Computed values

At the RPA level, gamma-CuI in F-43m (on the r2SCAN+rVV10 structure) shows a B$_0$ of 43 GPa. As measured, it has a bulk modulus of 36.6 GPa (powder, high-pressure neutron diffraction).
According to B3LYP, In$_2$SrAs$_2$ in P6$_3$/mmc, #194 has a B$_0$ of 44 GPa.
According to optB88-vdW, KCN in Pmmn, #59 has a B$_0$ of 19 GPa. As measured, KCN (NaCl type, Fm-3m) has a bulk modulus of 14.3 GPa.
At the vdW-DF2 level, CdSb in Pbca, #61 shows a B$_0$ of 26 GPa.
At the PET-MAD, Reuss's bound at 300 K, on a structure that the potential relaxed and DFT didn't level, zinc-blende CuCl shows a B$_0$ of 56 GPa. Measurements on it find a bulk modulus of 39.3 GPa (sphalerite).
At the HSE06+D3 level, B1 LiH shows a B$_0$ of 43 GPa. In experiments on it, the bulk modulus is 32.35 GPa (from measured elastic constants).
At the AFQMC, under hydrostatic pressure level, antifluorite Na$_2$S (single point on the r2SCAN geometry) (remark: in a supercell of 12 atoms, carried to the infinite crystal by the RPA) shows a B$_0$ of 30 GPa. Experiment gives Na2S (Fm-3m) a bulk modulus of 49.4 GPa (antifluorite).
At the rVV10 level, AlB2-type HfB$_2$ in P6/mmm, #191 shows a B$_0$ of 251 GPa. As measured, it has a bulk modulus of 210 GPa (298 K, derived from measured Young's and shear moduli; common value for TiB2, ZrB2 and HfB2).
According to r2SCANh, rock-salt YS in Fm$\bar{3}$m, #225 has a B$_0$ of 102 GPa. In the lab, it shows a bulk modulus of 96.95 GPa.
According to vdW-DF-cx, CsCl-type CsBr in Pm$\bar{3}$m, #221 has a B$_0$ of 16 GPa. When it is measured, the bulk modulus is 15.6 GPa (adiabatic).
According to optB88-vdW, chalcopyrite GaCuSe$_2$ has a B$_0$ of 61 GPa. Experimentally, it has a bulk modulus of 71 GPa (chalcopyrite).
At the PBEsol, Reuss's bound at 300 K, on the crystal relaxed again in that level, SnTi$_2$C MAX phase shows a B$_0$ of 141 GPa. In the lab, it shows a bulk modulus of 152 GPa (211 MAX phase, hexagonal, powder, 300 K, high-pressure synchrotron XRD in DAC).
At the r2SCAN+D3 level, SnMn$_3$ in P6$_3$/mmc, #194 shows a B$_0$ of 73 GPa. When it is measured, the bulk modulus is 64.5 GPa (hexagonal kagome, antiferromagnetic, single crystal, 300 K, resonant ultrasound spectroscopy).
At the vdW-DF3-opt2 level, RbTiO$_5$P in Pna2$_1$, #33 shows a B$_0$ of 86 GPa.
At the r2SCAN level, NbRh3 in Pm-3m shows a B$_0$ of 273 GPa.
According to optB86b-vdW, tausonite (TiSrO$_3$) has a B$_0$ of 181 GPa. In the lab, it shows a bulk modulus of 183 GPa (cubic, polycrystal, 293 K).